r2SCAN+D4 run on SiPH6I [No. 160] finished: mass density = 1.93 g/cm^3
HSEsol run on cesium lanthanum indium iodide (Cs2LaInI6) [No. 225] finished: net spin moment = 0.00 μ_B/atom
PBE run on Au4In intermetallic [No. 87] finished: mass density = 16.01 g/cm^3, crystal binding energy relative to isolated atoms = 2.99 eV/atom, electronic density of states at the Fermi level N(E_F) = 0.30 per eV per atom
r2SCAN run on Ni2N [P4/mmm] finished: net spin moment = 0.00 μ_B/atom
an optimally tuned hybrid (PBE-based) run on magnesium beryllium selenide (Mg3BeSe4) [No. 121] finished: tuned amount of Fock exchange in the short range = 42.0 %, spatial spread of the Wannier orbital on which the hybrid functional is tuned = 2.21 Å²
r2SCAN run on double perovskite Ba2LuBiO6 finished: calculated direct band gap = 2.43 eV
r2SCAN run on Na2(ClO4)F [No. 46] finished: mass density = 2.42 g/cm^3, energy relative to the most stable decomposition products = 93 meV atom⁻¹, crystal binding energy relative to isolated atoms = 3.14 eV/atom
the learned potential PET-MAD (at r2SCAN+rVV10's structures) run on CsThCl5 [Pnma] finished: MLIP formation energy = -2.507 eV/atom, ML-potential energy difference with respect to the mixture or the alternative candidate = 22 meV atom⁻¹, MLIP pressure at the DFT cell = 0.5 GPa
r2SCAN+rVV10 run on indium antimonide (InSb) [No. 205] finished: enthalpy of formation = -0.13 eV/atom [observed: InSb (F-43m): formation enthalpy = -31 kJ/mol (298 K, thermochemical tables)]
DD-r2SCANH run on calcium oxide (CaO2) [No. 15] finished: E_g^dir − E_g (DD-r2SCANH) = 0.02 eV
r2SCAN+rVV10 run on beryllium fluoride (BeF2) [No. 217] finished: mass density = 1.70 g/cm^3, energy relative to the most stable decomposition products = 31 meV atom⁻¹, crystal binding energy relative to isolated atoms = 5.38 eV/atom [observed: BeF2 (amorphous): density = 1.98 g/cm³; BeF2 (phase not stated): cohesive energy = 359.4 kcal/mol, or 5.195 eV per atom]
r2SCAN run on strontium manganese bismuth phosphide (Sr3Mn3BiP3) [No. 69] finished: atomic volume = 24.7 Å3/atom